RbSb (P212121) by LAK → unit-cell edge length a 7.312 Å, b 7.559 Å, cell length c 12.999 Å; vs experiment: a = 7.197, b = 7.315, c = 12.815 Å (diffraction, on the paper's own axes)
Ca3Al2Si3O12 (Ia-3d) by r2SCANh → V/N 10.3 A^3/atom; vs experiment: volume = 9.77 Å³/atom (100 K, diffraction)